monoclinic Bi4 P4 S5 Te1 (P2/m)
functional: SevenNet-l3i5 (machine-learned potential)
remark: doubtful: it relaxed to a cell whose proportions differ from the given one's by over 8%
formation energy per atom: 0.05 eV atom⁻¹

Al2AsP (Pmc21), (010) surface, 6.8 Å film
functional: DFT (PBE)
remark: doubtful: it includes the strain energy of another functional's geometry
E_surf: 0.64 J/m2

orthorhombic N3 Ti2 Zr1 (Immm), (001) surface plane, 18.6 Å thin film
functional: DFT (PBEsol)
calculated band-gap energy: 0.00 eV

tetragonal Ca1 Mn1 Si1 (P4/nmm), (100) surface plane, 7.8 Å thin film
functional: DFT (PBEsol)
magnetic moment: 0.67 μ_B/atom

tetragonal F6 K1 Nb1 (P42/mcm), Mo-on-Nb substitution (Mo(Nb)), 1 out of 4
functional: r2SCAN meta-GGA
total spin magnetic moment of the cell: 1 μB
maximum spin magnetic moment on a single atom: 0.530 μB

M'-type YTaO4
functional: PW91
volume: 12.5 A^3/atom
lab value: volume = 12.25 Å³/atom (diffraction)

hexagonal ordered W0.5Mo0.5S2 (P-6m2), In-on-W substitution (In(W)), 1 out of 4
functional: PBE+D3(BJ)
a-axis length: 3.225 angstrom
unit cell dimension c: 11.96 angstrom
mean dopant-site bond length (CN = 6): 2.540 angstrom
relative change in volume per atom: 3.509 %

SnGe4SiN8 (Pm), S substituting for N (site 5 of 8), 6.25% S
functional: r2SCAN meta-GGA
calculated widest band gap in the vicinity of the Fermi level: 1.851 eV
calculated energy of the lowest unoccupied state relative to the highest occupied state: 0.000 eV